We ran r2SCAN+rVV10 on AuSb3 [Im-3m, cubic] and found that its total magnetic moment per atom is 0.00 μB/atom. When Th2Tl [I4/mcm] is calculated with linear response in r2SCAN, the electron-phonon coupling constant λ (r2SCAN) is 0.45. When cesium trifluorostannate [R3c, rhombohedral] is calculated with r2SCAN+rVV10, the mass per unit volume is 4.65 g/cc, the E_compound − E_competing phases is 53 meV/atom and the E_coh is 4.09 eV atom⁻¹. When TlSnF3 [R3m, rhombohedral] is calculated with G0W0@r2SCAN (with r2SCAN's spin-orbit coupling added), the computed min. direct gap (G0W0, incl. SOC) is 4.68 eV and the computed difference between the direct and fundamental band gaps (G0W0+SOC) is 0.21 eV. When Pt3Pb2Se2 [Cmcm, orthorhombic] is calculated with r2SCAN+rVV10, the computed band gap is 0.00 eV. We ran HSE06 on CuCdSbSe4 [I-4, tetragonal] and found that its computed band gap is 0.96 eV. When SbI3 [Cc] is calculated with r2SCAN+rVV10, the cell volume per atom is 42.2 Å³/atom. As measured, SbI3 (R-3) has a volume of 42.20 Å³/atom (diffraction). We ran r2SCAN, from the optical spectrum on KNi2Te2 [I4/mmm] and found that its Drude plasma energy ħω_p is 2.59 eV. When Cu2CdSiSe4 [I-4] is calculated with HSE06, the computed band gap is 1.66 eV. When YPdAl [Pnma] is calculated with r2SCAN, the spin polarization of the current (negative for minority spin) is 0.0 %, the smallest principal plasma frequency is 2.77 eV, the ħω_p (largest principal component) is 3.93 eV, the resistivity scaling figure of merit ρ0 × λ is 19.8 10⁻¹⁶ Ω m², the minimum ρλ over the transport axes is 16.7 10⁻¹⁶ Ω m² and the resistivity–mean free path product along the least favorable axis is 26.2 10⁻¹⁶ Ω m². We ran PBEsol on LaGaAl [P-6m2] and found that its intrinsic resistivity at 300 K is 44.2 uOhm cm. When Ba2PbZrO6 [R-3, rhombohedral] (temperature: 300) is calculated with Boltzmann equation in PET-OMat (on a structure that the potential relaxed and DFT didn't), the phonon mean-free-path at a normalised accumulated thermal conductivity of 0.5 at room temperature (Peierls–Boltzmann equation, ML interatomic potential) is 2.0 nm. When Ag2CdGeSe4 [I-4] is calculated with r2SCAN+rVV10, the total magnetic moment per atom is 0.00 μB/atom. When Pb3MgO4 [P63/m, hexagonal] is calculated with r2SCAN, the total magnetic moment per atom is 0.00 μB/atom. When Na6Li2Hg [I4/mmm, tetragonal] is calculated with r2SCAN, the total magnetic moment per atom is 0.00 μB/atom. We ran r2SCAN on ordered TiGe0.5Si1.5 [C2, monoclinic] and found that its total magnetic moment per atom is 0.00 μB/atom. We ran LDA on ThHgBiN [P4/nmm] and found that its cell volume per atom is 22.3 Å³/atom. When CaAgBi [P63mc] is calculated with r2SCAN, the total magnetic moment per atom is 0.00 μB/atom. When thallic fluoride [R-3c, rhombohedral] is calculated with r2SCAN, the cell volume per atom is 15.7 Å³/atom. Measurements on TlF3 (Pnma) find a volume of 12.25 Å³/atom (diffraction). We ran DD-RSH-CAM with spin-orbit coupling on CaSnN2 [R-3m, rhombohedral] and found that its computed band gap is 2.88 eV. In experiments on CaSnN2 (R-3m), the band gap is 2.3 eV (UV-vis diffuse reflectance). We ran r2SCAN on La2NiAuSn2 [P3m1, trigonal] and found that its cell volume per atom is 25.3 Å³/atom. When Ga2Se5 [P21, monoclinic] is calculated with HSE06, the computed band gap is 1.87 eV. We ran r2SCAN on Cs2GeTeSe2 [C2/m] and found that its cell volume per atom is 41.2 Å³/atom. When NaBeP [P4/nmm, tetragonal] is calculated with a calculation of effective masses (r2SCAN on HSE06's structure, without spin-orbit coupling), the mh* along the lightest direction is 0.29 mₑ, the hole effective mass in the heaviest direction is 6.04 mₑ, the energy separation to the next band at the valence band maximum is 0.00 eV, the minimum interband spacing to the next-higher band over near-edge electron states is 0.33 eV, the smallest separation ΔE_min to the next band for near-edge hole states is 0.00 eV and the r2SCAN mean effective mass m* of the heavier carrier type is 0.47 mₑ. When HfSb [P213, cubic] is calculated with r2SCAN, the energy width of the hyperbolic regime is 0.00 eV, the chroma C* is 1, the CIELAB lightness is 74, the CIELAB a* is 0.00, the b* (yellowness/blueness) is 1 and the lowest principal plasma energy is 4.10 eV. When RaCuSF [P4/nmm, tetragonal] is calculated with r2SCAN+rVV10, the total magnetic moment per atom is 0.00 μB/atom. We ran r2SCAN on D03 LaMg3 and found that its total magnetic moment per atom is 0.00 μB/atom. When BaAg2SnS4 [I222, orthorhombic] is calculated with r2SCAN, the ΔHf is -0.93 eV atom⁻¹. We ran HSE06 on calcium diiodide [Pnnm, orthorhombic] and found that its computed band gap is 4.54 eV. In the lab, CaI2 (P-3m1) shows a band gap of 6.0 eV. When Ge2SeBr2 [Pmn21, orthorhombic] is calculated with r2SCAN+rVV10, the average electron effective mass is 0.56 mₑ. We ran r2SCAN on YSb2Te [Cmcm, orthorhombic] and found that its cell volume per atom is 30.0 Å³/atom. We ran r2SCAN on Mg3Pt3Ge2Sb [Imm2, orthorhombic] and found that its energy width of the hyperbolic regime is 0.00 eV, its chroma C* is 51, its CIELAB lightness is 86, its CIELAB a* is -3, its b* (yellowness/blueness) is 51 and its lowest principal plasma energy is 5.15 eV.